We ran PET-MAD-S 1.6 (machine-learned potential) on Ga₅InAs₆ (No. 157) and found that its energy of formation is -0.41 eV per atom.
In the lab, AlSb (F-43m) shows a volume of 28.86 Å³/atom (diffraction). We ran SevenNet-l3i5 (machine-learned potential) on wurtzite AlSb (P63mc) and found that its volume is 30.3 Å³ per atom.
When WTeMoO₉ (No. 156) is calculated with GGA-PBE (remark: doubtful), the hole mass (harmonic mean over directions) is 1.569 m_e.
Measurements on K2PdBr4 (P4/mmm) find an optical gap of 1.82 eV (single crystal, 8 K, optical absorption). When potassium tetrabromopalladate(II) (No. 123) is calculated with HSE06@PBE, the calculated band gap is 2.58 eV.
Experimentally, Ni3Nb (D022, I4/mmm) at ambient pressure has a = 3.62, c = 7.41 Å. When Ni₃Nb (No. 139) (external pressure of 6 GPa) is calculated with GGA-PBEsol, the lattice constant a is 3.561 Å, the lattice constant c is 7.325 Å, the density is 9.614 g/cm³, the mean distance to the nearest neighbour is 2.518 Å and the mean distance from the Nb site to its 12 nearest neighbours is 2.542 Å.
When Li2Sn2O5 (Ccc2) (+1.5% uniaxial strain along [010]) is calculated with PBE+D3(BJ), the mean electron mass is 0.43 electron masses.
When ordered Sn₀.₂₅Si₀.₂₅Ge₀.₅ (No. 122) (biaxially strained by -3% in the (001) plane) is calculated with SCAN, the volume is 23.7 Å³ per atom.
We ran GGA-PBEsol on SnHfO4 (P-421m) (-1.5% uniaxial strain along [110]) and found that its calculated band gap is 2.62 eV.
When aluminum tantalate (No. 115) (external pressure of 8 GPa) is calculated with GW (G0W0@PBE), the calculated band gap is 4.72 eV.
When NbTaLa₂O₈ (No. 5) (biaxially strained by -1.5% in the (100) plane) is calculated with HSE06@PBE, the calculated band gap is 5.73 eV.
When a 2D sheet of MoSTe is calculated with PET-OMat-S (machine-learned potential), the mean in-plane Young's modulus of the sheet is 93.48 N/m.
When GaCu₆Ge (No. 25) (at the lattice parameters of Cu₆GaSn) is calculated with LDA (VWN), the density of states within about 0.2 eV of the Fermi level is 0.294 states/eV per atom.
Measurements on TaN (hcp) find a Young's modulus of 575.6 GPa. We ran SCAN on delta-tantalum nitride and found that its density of states at the Fermi level is 0.401 states/eV per atom, its mean Fermi velocity is 9.862 10⁵ m/s, its shear modulus (Hill average) is 110.2 GPa, its Young's modulus (Hill average) is 300.2 GPa, its elastic constant C11 is 777.0 GPa and its elastic constant C12 is 155.1 GPa.
When PtTiS₂Se₂ (No. 12) is calculated with PBE+D3(BJ) (remark: doubtful), the density of states within about 0.2 eV of the Fermi level is 0.180 states/eV per atom.
We ran GGA-PBEsol on cadmium indium sulfide (No. 227) and found that its lowest optical phonon at the zone centre (negative if imaginary) is 46.35 cm⁻¹ and its birefringence (extraordinary less ordinary index) is 0.000.
We ran LDA (VWN) on PbFCl-type SrFBr (remark: doubtful) and found that its hole mass (harmonic mean over directions) is 1.073 m_e.
When fluorite-type barium chloride is calculated with PBE0@PBE, the calculated band gap is 7.49 eV.
We ran PET-MAD-S 1.6 (machine-learned potential) on Ba2CaMoO6 (Fm-3m) and found that its shear modulus (Hill average) is 66.29 GPa, its Young's modulus (Hill average) is 167.0 GPa, its elastic constant C11 is 239.0 GPa, its elastic constant C12 is 54.49 GPa, its elastic constant C44 is 53.01 GPa and its Poisson's ratio (Hill average) is 0.260.
We ran PBE+D3(BJ) on MoW₃S₂Se₆ (No. 156) (+1.6% biaxial strain parallel to (0001), zero out-of-plane strain) (remark: doubtful: the gap is so narrow that the bands may be inverted) and found that its mean electron mass is 0.69 electron masses.
We ran PET-OMAD-S (machine-learned potential) on WCoP (No. 62) (+1.8% shear deformation between [001] and [100]) and found that its energy relative to the unstrained cell is 1.367 meV/atom and its shear stress is 2.100 GPa.
When Ru2MoGe2Si4 (Cm) is calculated with r2SCAN+rVV10, the calculated band gap is 0.00 eV.
When Ge7Si5 (R3) is calculated with GGA-PBEsol, the energy of formation is 0.02 eV per atom.
We ran PBE+D3(BJ) on BiAgSbCl (No. 160) (external pressure of 1 GPa) and found that its mean electron mass is 0.25 electron masses.
We ran SevenNet-l3i5 (machine-learned potential) on ordered AlAs₀.₅Sb₀.₅ (No. 156) and found that its bulk modulus is 54 GPa.
When Li4SrS2Br2 (P4/mmm) is calculated with GGA-PBE, the lowest optical phonon at the zone centre (negative if imaginary) is 33.25 cm⁻¹ and the mean electronic relative permittivity is 3.444.
When ordered In₂S₁.₅Se₁.₅ (No. 155) (biaxially strained by -2.4% in the (101̄0) plane) is calculated with r2SCANh (remark: doubtful: the step to a band edge, which was taken from another method's bands, may not hold here), the calculated band gap is 0.50 eV.
We ran PBE0 on VAlC₂ (No. 186) and found that its calculated smallest direct gap is 2.137 eV.
We ran rev-vdW-DF2 on ordered W₀.₂₅Mo₀.₇₅O₃ (No. 6) (-1.2% [100] uniaxial strain) and found that its volume is 12.7 Å³ per atom.
When TaTiC₂ (No. 59) is calculated with LDA, the density of states within about 0.2 eV of the Fermi level is 0.305 states/eV per atom.
We ran GGA-PBEsol on SnSi4Ge5 (R3m) and found that its volume is 22.6 Å³ per atom.
We ran PET-OMat-S (machine-learned potential) on Ni₅Pt (No. 47) (-2% [001] uniaxial strain) and found that its volume is 11.6 Å³ per atom.
We ran GGA-PBE on V₃Ge (No. 221) (at the lattice parameters of Nb₃Ge) (remark: doubtful) and found that its mean Fermi velocity is 1.611 10⁵ m/s.